Simulation summary

Task: estimate the r²SCAN+rVV10 result for molybdenum tungsten chromium silicide (MoWCr2Si8) in P-1, no. 2.
Answer: volume 12.5 Å³/atom

Q: What does DFT-PBE give for zirconium tantalum niobium nitride (ZrTaNbN3) in Cm, no. 8?
A: The volume is 11.2 Å³/atom.

Task: estimate the DFT (LDA) result for ordered Sn0.75Ge0.25O2 in Immm, no. 71.
Answer: volume 11.2 Å³/atom

Task: estimate the DFT-PBE result for indium gallium aluminum oxide (InGaAl2O6) in Cm, no. 8.
Answer: volume 11.2 Å³/atom

Task: estimate the PET-OMat-S (machine-learned potential) result for vanadium cobalt tin silicide (V2Co2SnSi) in P-4m2, no. 115.
Answer: volume 14.7 Å³/atom

Task: estimate the DFT-PBE result for CdHgSTe in P3m1, no. 156.
Answer: volume 31.3 Å³/atom

Q: What does DFT-PBE give for damiaoite (PtIn2)?
A: The volume is 22.5 Å³/atom.
In the lab, PtIn2 (Fm-3m) shows a volume of 21.48 Å³/atom (diffraction).

Q: What does DFT (r2SCAN) give for beryllium lead phosphide (BePbP2) in R3m, no. 160?
A: The volume is 21.2 Å³/atom.

Q: What does DFT-PBEsol give for YGaAl2O6 in R3?
A: The volume is 10.0 Å³/atom.

Task: estimate the PET-MAD-S 1.6+D3(BJ) (machine-learned potential) result for theta-aluminium oxide.
Answer: volume 9.3 Å³/atom
As measured, it has a volume of 9.37 Å³/atom (diffraction).

Q: What does DFT-PBEsol give for strontium hafnium zirconium oxide (Sr2HfZrO6) in I4/m, no. 87?
A: The volume is 13.6 Å³/atom.

Q: What does PET-MAD-S 1.6 (machine-learned potential) give for Sc3In2N5 in C2/m?
A: The volume is 11.8 Å³/atom.

Q: What does DFT-PBEsol give for orthorhombic palladium monosilicide?
A: The volume is 14.5 Å³/atom.
As measured, it has a volume of 14.65 Å³/atom (diffraction).

Q: What does DFT-PBE give for CaHfS3 (calcium hafnium sulfide) in R32, no. 155?
A: The volume is 23.7 Å³/atom.

Q: What does DFT-PBE give for cesium silver gallium chloride (Cs2AgGaCl6) in P-3m1, no. 164?
A: The volume is 31.8 Å³/atom.

Q: What does PET-OMat-S (machine-learned potential) give for cesium lead tin iodide (Cs2PbSnI6) in P4/mmm, no. 123?
A: The volume is 51.1 Å³/atom.